DFT-PBEsol predicts that fcc Ca (space group Fm-3m) (+1.5% shear strain between [001] and [110]) has an average distance from each atom to its closest neighbor of 3.836 Å, a minimum first-shell distance around Ca of 3.836 Å and a longest Ca bond length in the first coordination shell of 3.877 Å.
DFT-PBEsol gives 3C-SiC (at 10 GPa) a G_VRH of 195.4 GPa, an aggregate Young's modulus Y (VRH) of 468.4 GPa, an elastic modulus C11 of 427.7 GPa, an elastic modulus C12 of 174.1 GPa and an elastic modulus C44 of 261.2 GPa. As measured, SiC (F-43m) at ambient pressure has a Young's modulus of 450 GPa (polycrystal, CVD, average of commercial grades) and a C44 of 236 GPa. As measured, SiC (cubic, F-43m) at ambient pressure has a C11 of 390 GPa. As measured, SiC (β, F-43m) at ambient pressure has a C12 of 142 GPa (single crystal, 298 K). As measured, SiC (β, cubic, F-43m) at ambient pressure has a shear modulus of 168.3 GPa.
DFT-PBEsol gives hcp Sc (at 3 GPa) an electrical resistivity at 300 K of 39.8 μΩ-cm. When Sc (hexagonal close packed, P63/mmc) at ambient pressure is measured, the resistivity is 61 μΩ cm (293 K).
PET-OMAD-S (machine-learned potential) predicts that β-PdZn (space group #123) has a bulk elastic modulus of 153 GPa.
DFT-r2SCAN gives InTe (space group #225) (-3% biaxial strain in (111), no Poisson relaxation) an electrical resistivity at 300 K of 16.7 μΩ-cm.
DFT-PBEsol predicts that ordered Ta0.5Nb0.5W (space group #216) has a Debye temperature derived from elastic moduli of 292.1 K.
LDA (VWN) predicts that H-phase Ti2CS has a DOS within ~0.2 eV of EF of 0.241 states/eV per atom.
DFT-r2SCAN predicts that ordered Ta0.4Nb0.6 (space group #166) has an elastic modulus C33 of 257.6 GPa, an elastic modulus C44 of 57.82 GPa, a Drude plasma energy ħω_p averaged over directions of 6.999 eV, a Drude plasma frequency for light polarized in the basal plane of 7.139 eV, an intraband plasma energy for polarisation parallel to the c axis of 6.709 eV and a ρ0λ averaged over transport directions of 5.752 10⁻¹⁶ Ω m².
DFT-PBEsol gives HfAlB4 (space group #47) a bulk elastic modulus of 233 GPa.
WC gives AlB2-type TiB2 (+2% biaxial strain in (0001), no Poisson relaxation) a DOS within ~0.2 eV of EF of 0.131 states/eV per atom.
PBE+SOC predicts that SrAl2Si2 (space group #164) has a DOS within ~0.2 eV of EF of 0.135 states/eV per atom.
DFT (LDA) predicts that Ti2RuMo (space group #123) has a DOS within ~0.2 eV of EF of 0.768 states/eV per atom and an average electron speed at the Fermi level of 4.944 10⁵ m/s.